DFT results

Within DFT (PBEsol), AlGaO3 (space group R-3) is found to have a computed VBM–CBM gap of 4.03 eV. Experiment gives AlGaO3 (alloy, R-3c) a band gap of 6.45 eV (film, XPS energy-loss onset).